crystal, symmetry, case, method, remark, result, lab value
InGaTe2, Pm, "sheet, 2 layers", r²SCAN+rVV10, doubtful, EA 4.10 eV, -
Cd3Zn3S4Se2, P3m1, "neutral S-on-Se antisite (next to 1 Cd and 3 Zn), 36-atom cell, from the pure elements", PBE, -, E_form -0.08 eV, -
ordered Sn0.5Ge0.5Si2N4, "Pm, monoclinic", -, HSE06@PBE, -, calculated largest eigenvalue gap in the neighborhood of the Fermi level 4.030 eV; calculated HOMO-LUMO gap 4.030 eV, -
ordered Ca3Si0.5Ge0.5N, "Fm-3m, cubic", -, PBEsol, -, "electronic density of states near the Fermi level (within about 0.4 eV) 0.688 states/eV per atom; isotropic shear modulus μ (Hill approximation) 41.33 GPa; E_VRH 101.2 GPa; energy of mixing ΔE_mix (reference states: Ca3GeN and Ca3SiN, both in space group Pm-3m) 0.076 meV per atom; polycrystalline Poisson's ratio ν (Hill average) 0.225; vL (polycrystal) 6.375 km s⁻¹", -
SrSnP, -, "(100) film, about 9 Å thick (on the ordered crystal's own axes), with Bi for the outermost Sn", r2SCAN, -, E_vac − EF 3.73 eV, -
Al4AsP3, P-43m, -, PBE+D3(BJ), -, "isotropic shear modulus μ (Hill approximation) 45.77 GPa; E_VRH 116.1 GPa; maximum zone-centre vibrational frequency of the computational cell 429.6 cm-1; energy of mixing ΔE_mix (reference states: AlAs and AlP, both in space group F-43m) 5.640 meV per atom; polycrystalline Poisson's ratio ν (Hill average) 0.269; calculated Vickers hardness (empirical relation) 6.911 GPa", -
(110) zincblende indium antimonide surface, -, 9.4 Å film, PBE, -, nearest-neighbor distance averaged over all atoms 2.857 angstrom; vertical distance between the film's topmost and bottommost nuclei 7.654 angstrom; shortest interatomic distance 2.845 angstrom, -
Hf2TiS6, "C2/m, monoclinic", "2D sheet, 2 layers", rev-vdW-DF2, -, VBM depth below vacuum 6.30 eV, -
(11-20) MgZn2O3 surface, "P3m1, trigonal", 6.5 Å film, HSEsol, -, calculated band-gap energy 3.36 eV, "MgZn2O3 (alloy, P63mc): band gap = 3.99 eV (film, optical transmission)"
tetragonal PbTiO3, P4mm, "neutral O vacancy (next to 2 Ti), 30-atom cell, from the pure elements", PBEsol, -, E_form 4.94 eV, -
(001) rocksalt lead telluride surface, "Fm-3m, cubic", 9.8 Å film, PBE, -, VBM depth below vacuum 4.59 eV, PbTe (Fm-3m): ionisation energy = 5 eV (photoemission threshold)
Li2AgAl, F-43m, "(110) surface, 6.6 Å film", PBE+D4, -, E_vac − EF 3.72 eV, -
aluminum nitride (AlN), -, "Si on the Al site in a sheet, 1 in 16", PBE, -, calculated HOMO-LUMO gap 0.000 eV, -
(11-20) PbZnSSe surface, "P3m1, trigonal", 3.9 Å film, HSE06, "doubtful: the cells may differ in a second way, such as a distortion that only some of them made, so their differences needn't come from the stated change", calculated band-gap energy 3.40 eV, -
alpha-tin monoxide, -, "2D sheet, 2 layers", PBE+rVV10L, -, calculated band-gap energy 1.01 eV, "SnO (P4/nmm): optical gap = 4.2 eV (nanostructure, 1 layer, electron energy-loss onset)"
(010) α-lead fluoride surface, "Pnma, orthorhombic", 7.7 Å film, HSE06@PBE, -, VBM depth below vacuum 7.64 eV, -
chromium disilicide (CrSi2), "I4/mmm, tetragonal", "neutral H in an interstitial position, 27-atom cell, Cr-rich", PET-OMat-S (machine-learned potential), -, E_form 1.20 eV, -
In2GaN2As, "C2, monoclinic", "Se on the N site (next to 2 Ga and 2 In), 1 in 10", r2SCAN, -, electronic density of states near the Fermi level (within about 0.4 eV) 0.090 states/eV per atom, -
CoNiSi4, "Pmmn, orthorhombic", "Mn on the Co site, 1 in 4", LAK, -, electronic density of states near the Fermi level (within about 0.4 eV) 0.277 states/eV per atom, -
(0001) Sr3GaN3 surface, "P63/m, hexagonal", 5.4 Å film, PBE, -, EA 2.38 eV, -
BiSbGa2Te6, "Pm, monoclinic", -, LDA, doubtful: it includes the strain energy of another functional's geometry, E_f -0.16 eV atom⁻¹, -
Co3NiAl4, "Im-3m, cubic", -, PET-OMat-S (machine-learned potential), -, Debye temperature from elastic wave velocities 527.6 K, -
zinc-blende GaN, F-43m, "Eu substituting for Ga, 1 in 16", PBE, -, largest atomic spin magnetic moment 6.054 μ_B, -
(0001) hcp copper surface, -, 6.4 Å film, PET-OMat-S (machine-learned potential), -, surface energy per unit area 1.41 J m⁻², Cu (Fm-3m): mean surface energy = 1.67 J/m²
Ta4NbC5, -, "(100) film, about 9 Å thick ({211} on the underlying cubic axes), with Hf for the outermost Ta", r2SCAN, -, calculated band-gap energy 0.00 eV, -
ReO3-type aluminum fluoride, -, "neutral F-site vacancy, 32-atom cell, F-rich", BLYP, doubtful: it includes the strain energy of another functional's geometry, E_form 6.80 eV, -
(001) rocksalt yttrium arsenide surface, -, 8.7 Å film, PBEsol, doubtful: it includes the strain energy of another functional's geometry, surface energy per unit area 0.80 J m⁻², -
Sr2FeH6, Fm-3m, "neutral Fe vacancy, 36-atom cell, from the pure elements", r2SCAN, -, E_form 4.57 eV, -
(110) zincblende indium arsenide surface, "F-43m, cubic", 8.8 Å film, PET-MAD-S 1.6 (machine-learned potential), -, surface energy per unit area 0.56 J m⁻², "surface energy = 0.43 J/m² (single crystal, (110) face, indentation)"
(110) ordered Hf0.5Zr0.5N surface, "P4/mmm, tetragonal", 4.5 Å film, rVV10, doubtful: it includes the strain energy of another functional's geometry, surface energy per unit area 1.63 J m⁻², -
Ti2TaVGe4Si4, "C222, orthorhombic", -, PET-OMat-S (machine-learned potential), -, "isotropic shear modulus μ (Hill approximation) 100.8 GPa; E_VRH 244.5 GPa; maximum zone-centre vibrational frequency of the computational cell 358.0 cm-1; energy of mixing ΔE_mix (reference states: TiTaGe2Si2 and TiVGe2Si2, both in space group F222) 1.201 meV per atom; polycrystalline Poisson's ratio ν (Hill average) 0.213; vL (polycrystal) 6.388 km s⁻¹", -
tin monosulfide (SnS), "Pnma, orthorhombic", "(110) surface plane, 3.8 Å film", GLLB-SC, -, calculated band-gap energy 1.82 eV, "bulk SnS (orthorhombic, Pnma): band gap = 1.09 eV (300 K, direct)"